Benchmark for alpha-quartz-type AlPO4

### Volume
| source | value | notes |
|---|---|---|
| DFT-PBE | 13.74 Å³/atom | calculated |
| SevenNet-0 (machine-learned potential) | 13.77 Å³/atom | calculated |
| MACE-MPA-0+D3(BJ) (machine-learned potential) | 12.95 Å³/atom | calculated |
| PET-OMat-S (machine-learned potential) | 13.69 Å³/atom | calculated |
| DFT-PBEsol | 13.2 Å³/atom | calculated |
| MACE-MPA-0 (machine-learned potential) | 13.95 Å³/atom | calculated |
| DFT-r2SCAN | 12.93 Å³/atom | calculated |
| CHGNet 0.3.0+D3(BJ) (machine-learned potential) | 12.81 Å³/atom | calculated |
| DFT (LDA) | 12.18 Å³/atom | calculated |
| CHGNet 0.3.0 (machine-learned potential) | 13.95 Å³/atom | calculated |
| PET-OMat-S+D3(BJ) (machine-learned potential) | 12.94 Å³/atom | calculated |
| r²SCAN+rVV10 | 12.53 Å³/atom | calculated |
| SevenNet-l3i5 (machine-learned potential) | 13.78 Å³/atom | calculated |
| experiment | 12.88 Å³/atom | 298 K, diffraction |
| experiment | 12.89 Å³/atom | diffraction |
| experiment | 12.86 Å³/atom | diffraction |

### Poisson's ratio
| source | value | notes |
|---|---|---|
| DFT-r2SCAN | 0.12 | calculated |
| experiment | 0.09 | α-quartz type, 298 K, Hill average from single-crystal constants, ultrasonic pulse |

### C12
| source | value | notes |
|---|---|---|
| DFT-r2SCAN | 10.7 GPa | calculated |
| experiment | 7.2 GPa | berlinite, 298 K, constant electric field |

### Longitudinal speed of sound
| source | value | notes |
|---|---|---|
| DFT-r2SCAN | 5.45 km/s | calculated |
| experiment | 5.29 km/s | α-quartz type, 298 K, Hill average from single-crystal constants, ultrasonic pulse |

### Bulk modulus
| source | value | notes |
|---|---|---|
| DFT-r2SCAN | 33 GPa | calculated |
| r²SCAN+rVV10 | 38 GPa | calculated |
| experiment | 36 GPa | berlinite, single crystal, isothermal, K' assumed 4, diamond anvil cell XRD |
| experiment | 29.3 GPa | berlinite, single crystal, 298 K, adiabatic |

### Lattice constant a
| source | value | notes |
|---|---|---|
| DFT-PBEsol | 4.987 Å | calculated |
| DFT (LDA) | 4.892 Å | calculated |
| DFT-r2SCAN | 4.951 Å | calculated |
| experiment | 4.942 Å | berlinite, α-quartz type |
| experiment | 4.92 Å | C8, quartz type, form stable below 800 C |